{"compound": "N2VW", "space_group": "#44", "system": "(100) facet, 7.1 Å slab", "method": "DFT (PBE)", "surface energy σ [J/m2]": 2.6}
{"compound": "HfZrS2Se2", "space_group": "Cm", "system": "sheet, 2 layers", "method": "PET-OMat-S+D3(BJ) (machine-learned potential)", "cleaving energy [J/m2]": 0.4}
{"compound": "Cu4BiP3S4", "space_group": "Pm", "method": "DFT (PBEsol)", "electronic DOS in a window of about ±0.4 eV centered on the Fermi energy [states/eV per atom]": 0.147}
{"compound": "NiO", "space_group": "#225", "method": "DFT (PBEsol)", "electronic DOS in a window of about ±0.4 eV centered on the Fermi energy [states/eV per atom]": 0.885, "spin polarization P close to the Fermi level [%]": -20.08}
{"compound": "Li2NbO6Ta", "space_group": "#38", "system": "(010) facet, 6.6 Å slab", "method": "DFT (PBEsol)", "surface energy σ [J/m2]": 0.2}
{"compound": "NiAs-type AlAs", "method": "revPBE+D3(BJ)", "remark": "doubtful", "electronic DOS in a window of about ±0.4 eV centered on the Fermi energy [states/eV per atom]": 0.213}
{"compound": "delafossite AgAlO2", "space_group": "#166", "system": "(11-20) facet, 7.2 Å slab", "method": "DFT-LDA", "EA [eV]": 4.1}
{"compound": "NNbTa", "space_group": "#129", "method": "DFT (PBE)", "electronic DOS in a window of about ±0.2 eV centered on the Fermi energy [states/eV per atom]": 0.597}
{"compound": "Cu2LaSi2", "space_group": "#139", "system": "(100) facet, 6.2 Å slab", "method": "DFT (PBEsol)", "surface energy σ [J/m2]": 1.6}
{"compound": "B2AsN", "space_group": "P-4m2", "method": "DFT-LDA", "elastic Debye temperature θD [K]": 963.3}
{"compound": "PbSnO2", "space_group": "R3m", "system": "(11-20) surface, 5.7 Å film", "method": "DFT-LDA", "calculated smallest direct gap [eV]": 0.950}
{"compound": "MgPtScSi", "space_group": "#186", "method": "DFT-LDA", "remark": "doubtful: it includes the strain energy of another functional's geometry", "E_f [eV per atom]": -0.8}
{"compound": "AlH3", "space_group": "#167", "system": "(11-20) facet, 6.6 Å slab", "lab value": "bulk AlH3 (R-3c): optical gap 3.72 eV (powder, UV-vis diffuse reflectance absorption edge)", "method": "r2SCAN meta-GGA", "calculated smallest direct gap [eV]": 3.386}
{"compound": "CSi", "space_group": "#12", "system": "substitutional N impurity at the C site, 1 out of 14", "method": "PBE+D4", "remark": "doubtful", "net spin magnetisation per cell [μ_B]": 0.270, "largest on-site spin moment [μ_B]": 0.051}
{"compound": "Al2GaInO6", "space_group": "#8", "method": "DFT-LDA", "bulk modulus K [GPa]": 149}
{"compound": "Fe2PtPd", "space_group": "Pmmm", "system": "(110) surface, 6.5 Å film", "method": "DFT (PBE)", "remark": "doubtful", "spin polarization P close to the Fermi level [%]": -65.02}
{"compound": "BN", "space_group": "P-6m2", "system": "sheet, 1 layer", "lab value": "BN (hexagonal layered, P63/mmc): smallest direct gap 6.36 eV (film, 300 K, photocurrent excitation spectroscopy)", "method": "DFT-LDA", "calculated smallest direct gap [eV]": 4.479}
{"compound": "Ge2PbSi16Sn", "space_group": "#6", "method": "MACE-MPA-0 (machine-learned potential)", "E_f [eV per atom]": 0.1}
{"compound": "NiPtSi2", "space_group": "#31", "system": "(100) facet, 3.5 Å slab", "method": "DFT (PBEsol)", "remark": "doubtful: it includes the strain energy of another functional's geometry", "surface energy σ [J/m2]": 2.0}
{"compound": "Cu2Pt", "space_group": "#139", "method": "DFT (PBEsol)", "a [Å]": 2.771, "lattice constant c [Å]": 9.803, "D_calc [g/cm³]": 14.21, "mean nearest-neighbour (NN) spacing [Å]": 2.506, "shortest interatomic distance [Å]": 2.460}
{"compound": "Ga4Sb3As", "space_group": "P-43m", "method": "r2SCAN meta-GGA", "remark": "doubtful: it includes the strain energy of another functional's geometry", "formation energy referenced to the F-43m phases of GaSb and GaAs [meV/atom]": 25.45}
{"compound": "NbTaTe8W2", "space_group": "#6", "method": "PET-OMat-S (machine-learned potential)", "remark": "doubtful: it relaxed to a cell whose proportions differ from the given one's by over 8%", "E_f [eV per atom]": -0.2}
{"compound": "Hf3O8Sn", "space_group": "#71", "system": "(001) facet, 10.2 Å slab", "method": "DFT (PBEsol)", "mean nearest-neighbour (NN) spacing [Å]": 2.006, "slab thickness between the outermost nuclei [Å]": 9.455, "shortest interatomic distance [Å]": 1.944}
{"compound": "wurtzite BP", "space_group": "P63mc", "system": "(10-10) surface, 11.0 Å film", "lab value": "bulk BP (adamantine, F-43m): band gap 2.0 eV (300 K)", "method": "DFT-LDA", "calculated energy band gap [eV]": 0.5}